DFT results

Q: What does evGW@r²SCAN give for cubic LiHfPtGa in No. 216?
A: The theoretical band gap is 1.92 eV.

Q: What does HSE03 give for cubic V$_{2}$MoCr in No. 216?
A: The theoretical band gap is 0.00 eV.

Task: estimate the HSE result for orthorhombic mercury(II) sulfide in No. 59.
Answer: theoretical band gap 0.75 eV
As measured, HgS (hexagonal, P3121) has a band gap of 2.0 eV (300 K).

Q: What does r²SCAN give for monoclinic TaW$_{2}$Mo in No. 6?
A: The theoretical band gap is 0.00 eV.

Q: What does HSE give for hexagonal Ti$_{4}$AlSiN$_{2}$ in No. 187?
A: The theoretical band gap is 0.00 eV.

Task: estimate the vdW-DF3-opt2 result for tetragonal Mg$_{4}$S$_{2}$SeTe in No. 121.
Answer: theoretical band gap 2.16 eV

Task: estimate the r²SCAN-L result for tetragonal CsNaCdS$_{2}$ in No. 119.
Answer: theoretical band gap 2.03 eV

Task: estimate the GW (G0W0@HSE06) result for TlHfS2Cl in P21/m (-1.5% uniaxial strain along [010]).
Answer: theoretical band gap 2.68 eV

Q: What does HSE give for wurtzite cadmium(II) selenide in No. 186?
A: The theoretical band gap is 1.58 eV.
Experiment gives it a band gap of 1.73 eV (wurtzite, at Γ).

Q: What does HISS+SOC give for rhombohedral Sn$_{2}$Cd$_{2}$ZnTe$_{5}$ in No. 160?
A: The theoretical band gap is 0.86 eV.

Q: What does r²SCAN+D3(BJ) give for Sb2S2Se in R-3m (at 3 GPa)?
A: The theoretical band gap is 0.37 eV.
Experimentally, Sb2S2Se (alloy, Pnma) has a band gap of 1.42 eV (film, optical transmission).

Task: estimate the LDA (VWN) result for CdI2-type nickel(IV) oxide (+1.5% shear strain between [11-20] and [0001]).
Answer: theoretical band gap 0.86 eV

Q: What does GGA-PBEsol give for orthorhombic ordered Ta$_{1.5}$Nb$_{0.5}$Ni in No. 38?
A: The theoretical band gap is 0.00 eV.

Q: What does HSE give for cotunnite-type PbBr2 in Pnma?
A: The theoretical band gap is 4.09 eV.
Experimentally, it has an optical gap of 3.97 eV (8 K, polarized reflectance).

Task: estimate the LDA result for ScGaAl2N4 in Pm (-1.5% biaxial strain in the (100) plane).
Answer: theoretical band gap 3.13 eV

Q: What does GGA-PBEsol give for trigonal Li$_{2}$TiN$_{2}$ in No. 164 (-1.2% uniaxial strain along [1-100])?
A: The theoretical band gap is 0.77 eV.